Computed values

Cd2Hg2SeTe3 (Pmm2), Au substituting for Hg, 1 in 8 by HSE06 -> calculated largest spacing between adjacent energy levels near the Fermi level 0.426 eV, calculated HOMO-LUMO energy gap ΔEHL 0.000 eV
yttrium scandium gallium nitride Y₂Sc₃GaN₆ (C2/m, #12), Zr incorporated on the Sc sublattice (Zr(Sc)) (site 1 of 2), 16.7% Zr by HSE06 -> calculated largest spacing between adjacent energy levels near the Fermi level 1.241 eV, calculated HOMO-LUMO energy gap ΔEHL 0.000 eV
MgO₂ (magnesium dioxide) (Pa-3, #205), Ag incorporated on the Mg sublattice (Ag(Mg)), 1 in 16 by sX-LDA -> calculated largest spacing between adjacent energy levels near the Fermi level 3.929 eV, calculated HOMO-LUMO energy gap ΔEHL 1.151 eV, total spin magnetic moment of the cell 1 μ_B, maximum spin magnetic moment on a single atom 0.429 μ_B; vs experiment: MgO2 (Pa-3): optical gap 4.41 eV (nanostructure, UV-Vis absorption)
Ag₃PSe₄ (Pmn2₁, #31), Sb incorporated on the Se sublattice (Sb(Se)) (site 1 of 3), 1 in 16 by HSE06 -> calculated largest spacing between adjacent energy levels near the Fermi level 0.760 eV, calculated HOMO-LUMO energy gap ΔEHL 0.760 eV, total spin magnetic moment of the cell 1 μ_B, maximum spin magnetic moment on a single atom 0.274 μ_B
SrTa4O11 (P6322), Pb substituting for Ta (site 2 of 2), 1 in 8 by HSE06 -> calculated largest spacing between adjacent energy levels near the Fermi level 3.230 eV, calculated HOMO-LUMO energy gap ΔEHL 0.000 eV
InAl5As6 (C2), neutral As vacancy (next to 3 Al and 1 In), 48-atom cell by HSE06 -> calculated largest spacing between adjacent energy levels near the Fermi level 0.922 eV, calculated HOMO-LUMO energy gap ΔEHL 0.554 eV, total spin magnetic moment of the cell 1 μ_B, maximum spin magnetic moment on a single atom 0.133 μ_B
S₄Se₂Sn₃, neutral S antisite on the Se site (S(Se)) in a sheet, 36-atom cell by HSE12 -> calculated largest spacing between adjacent energy levels near the Fermi level 2.307 eV, calculated HOMO-LUMO energy gap ΔEHL 2.307 eV
AlAs₂Ga₃P₂ (Fmm2, #42), neutral As vacancy (V(As)), 32-atom cell by HSE06 -> calculated largest spacing between adjacent energy levels near the Fermi level 0.570 eV, calculated HOMO-LUMO energy gap ΔEHL 0.159 eV, total spin magnetic moment of the cell 1 μ_B, maximum spin magnetic moment on a single atom 0.106 μ_B
indium gallium nitride In₆GaN₇ (R-3, #148), Y incorporated on the In sublattice (Y(In)), 1 in 12 by HSE06 -> calculated largest spacing between adjacent energy levels near the Fermi level 1.380 eV, calculated HOMO-LUMO energy gap ΔEHL 1.380 eV
titanium vanadium chloride TiVCl₆ (C2/m, #12) by HSE03 -> calculated largest spacing between adjacent energy levels near the Fermi level 1.200 eV, calculated HOMO-LUMO energy gap ΔEHL 1.200 eV, maximum spin magnetic moment on a single atom 2.310 μ_B
Cd4Zn4Se7Te (Pm), neutral Se vacancy (site 5 of 7), 32-atom cell by HSE06 -> calculated largest spacing between adjacent energy levels near the Fermi level 1.652 eV, calculated HOMO-LUMO energy gap ΔEHL 1.652 eV
magnesium nickel oxide Mg₃NiO₄ (Pm-3m, #221), Pd incorporated on the Ni sublattice (Pd(Ni)), 1 in 8 by PBEsol0 -> calculated largest spacing between adjacent energy levels near the Fermi level 3.765 eV, calculated HOMO-LUMO energy gap ΔEHL 3.765 eV, total spin magnetic moment of the cell 0.000 μ_B, maximum spin magnetic moment on a single atom 1.669 μ_B
Pb₄Se₂SnTe₃ (Imm2, #44), neutral Se vacancy (V(Se)) (site 1 of 2), 30-atom cell by HSE06 -> calculated largest spacing between adjacent energy levels near the Fermi level 0.458 eV, calculated HOMO-LUMO energy gap ΔEHL 0.458 eV
BrLuS (Pmmn, #59), As incorporated on the S sublattice (As(S)), 1 in 8 by vdW-DF-C09 -> calculated largest spacing between adjacent energy levels near the Fermi level 1.752 eV, calculated HOMO-LUMO energy gap ΔEHL 0.043 eV
GaIn₅S₂Se₄ (P3m1, #156), neutral S vacancy (V(S)) (site 2 of 2), 36-atom cell by GAM -> calculated largest spacing between adjacent energy levels near the Fermi level 0.722 eV, calculated HOMO-LUMO energy gap ΔEHL 0.722 eV
SeTe₇Zn₈ (Cm, #8) by evGW@r2SCAN -> calculated largest spacing between adjacent energy levels near the Fermi level 2.284 eV, calculated HOMO-LUMO energy gap ΔEHL 2.284 eV
scheelite-type yttrium vanadate by HSEsol -> calculated largest spacing between adjacent energy levels near the Fermi level 4.493 eV, calculated HOMO-LUMO energy gap ΔEHL 4.493 eV; vs experiment: YVO4 (I41/amd): band gap 3.7 eV (host lattice of activated phosphor)
NaFeAlH6 (P312) by HSE06 -> calculated largest spacing between adjacent energy levels near the Fermi level 3.507 eV, calculated HOMO-LUMO energy gap ΔEHL 3.507 eV
reidite (zirconium(IV) silicate), Ir incorporated on the Si sublattice (Ir(Si)), 25% Ir by DD-r2SCANH (remark: doubtful) -> calculated largest spacing between adjacent energy levels near the Fermi level 2.546 eV; vs experiment: undoped ZrSiO4 (phase not stated): band gap 6.5 eV
strontium iodide SrI₄ (P-1, #2), neutral I self-interstitial (Iᵢ), 30-atom cell by HSE06 -> calculated largest spacing between adjacent energy levels near the Fermi level 1.043 eV, calculated HOMO-LUMO energy gap ΔEHL 1.043 eV, total spin magnetic moment of the cell 1 μ_B, maximum spin magnetic moment on a single atom 0.351 μ_B
GeLa₂O₉Zr₂ (C2/m, #12) by TASK -> calculated largest spacing between adjacent energy levels near the Fermi level 5.071 eV, calculated HOMO-LUMO energy gap ΔEHL 5.071 eV
gallium aluminum selenide Ga₇AlSe₈ (P3m1, #156), neutral Ga vacancy (V(Ga)) (site 7 of 7), 48-atom cell by HSE06+D3(BJ) -> calculated largest spacing between adjacent energy levels near the Fermi level 0.692 eV, calculated HOMO-LUMO energy gap ΔEHL 0.000 eV
Mo₃S₂Se₆W (P-6m2, #187), Cl incorporated on the S sublattice (Cl(S)), 1 in 6 by rev-vdW-DF2 -> calculated largest spacing between adjacent energy levels near the Fermi level 0.366 eV, calculated HOMO-LUMO energy gap ΔEHL 0.000 eV
strontium yttrium silver selenide SrYAgSe₃ (P2₁/m, #11) by r2SCAN -> calculated largest spacing between adjacent energy levels near the Fermi level 1.276 eV, calculated HOMO-LUMO energy gap ΔEHL 1.276 eV